First-principles data

Measurements on W0.5Mo0.5SSe (alloy, P63/mmc) find an optical gap of 1.74 eV (nanostructure, UV-Vis absorbance).
Task: estimate the vdW-DF result for a freestanding sheet of ordered W0.5Mo0.5SSe (Pm, no. 6) (3-layer-thick film).
Answer: calculated smallest valence-to-conduction band gap at the same k-point 0.409 eV

In experiments on bulk C (diamond), the smallest direct gap is 7.3 eV (E0' transition).
Q: What does PBE give for the (10-11) surface of lonsdaleite (C) (P63/mmc) (4.8 Å film, hydrogen-capped)?
A: The calculated smallest valence-to-conduction band gap at the same k-point is 3.034 eV.

Q: What does PBE give for a Pb3Cd2Te5(100) slab (C2/m, no. 12) (t_film = 6.4 Å) (remark: doubtful: the gap is so narrow that the bands may be crossed or inverted)?
A: The calculated smallest valence-to-conduction band gap at the same k-point is 0.381 eV.

Task: estimate the HSE06@PBE result for a (11-20) film of K2PtC2 (about 10 Å thick (on the ordered crystal's own axes)).
Answer: calculated smallest valence-to-conduction band gap at the same k-point 1.513 eV

Task: estimate the PBE+D3(BJ) result for a sheet of InGaS2 (R3m) (3 layers).
Answer: calculated smallest valence-to-conduction band gap at the same k-point 1.178 eV

Q: What does HSE06@PBE give for a Li2NbBiO6(11-20) slab (R-3, no. 148) (t_film = 7.8 Å)?
A: The calculated smallest valence-to-conduction band gap at the same k-point is 2.552 eV.

Measurements on HInO2 (Pmn21) find an optical gap of 3.7 eV (at an unstated temperature, by diffuse reflectance, on a powder).
Q: What does PBE give for a HInO2(100) slab (Pmn2_1, no. 31) (t_film = 6.7 Å)?
A: The calculated smallest valence-to-conduction band gap at the same k-point is 1.655 eV.

Task: estimate the PBE result for the (11-20) surface of MgZnSSe (P3m1) (10.1 Å film).
Answer: calculated smallest valence-to-conduction band gap at the same k-point 2.442 eV